Simulation summary

formula & space group & system & theory & remark & net moment [μB/atom] & measured \\
\hline
KNaCoF4 & Fmm2 & - & r2SCAN & doubtful: the cell isn't fully relaxed & 0.00 & - \\
TiV2NbO8 & C2/m & (010) plane strained biaxially by +1% & PBEsol & - & 0.25 & - \\
CoFe & Cmmm & under an applied pressure of 8 GPa & PBE & - & 2.16 & Fe0.5Co0.5 (Pm-3m) at ambient pressure: saturation moment per atom = 2.42 μB (magnetization) \\
RbKCuBr4 & I-4m2 & - & HSE06 & - & 0.14 & - \\
MoVSe4 & P-6m2 & -2.25% biaxial strain in the (0001) plane, other dimensions held & LDA & - & 0.12 & - \\
LuScNi12P7 & P-6 & - & PBE & - & 0.00 & - \\
SrRuO3 & I4/mcm & - & SCAN & - & 0.40 & SrRuO3 (orthorhombic perovskite, Pnma): saturation moment per atom = 0.32 μB (single crystal, magnetization) \\
TaVS2Se2 & P3m1 & on the lattice of TaReS2Se2 & r2SCAN+rVV10 & - & 0.14 & - \\
silver chromite & C2/m & (010) plane strained biaxially by -1.5% & LDA & - & 0.00 & - \\
MnZn4 & Im-3m & - & LDA (VWN) & not the ground state & 0.00 & - \\
RuAsBr & P-6m2 & - & PBE & - & 0.00 & - \\
NiBr2 & P-3m1 & - & LDA & - & 0.67 & - \\
Ca2NiB6O12 & R-3 & - & r2SCAN & - & 0.10 & - \\
Co3Pd3In2Sn2 & Pmm2 & on the lattice of Co3Pd3In2Bi2 & PBEsol & - & 0.31 & - \\
H4FeO2Cl2 & C2/m & (010) plane strained biaxially by +1% & PBEsol+U & - & 0.44 & unstrained H4FeO2Cl2 (C2/m): saturation moment per atom = 0.4722 μB (in a saturating field, 4 K, static-field magnetization) \\
Ca2TiRuO6 & I4/m & - & PBE+rVV10L & - & 0.20 & - \\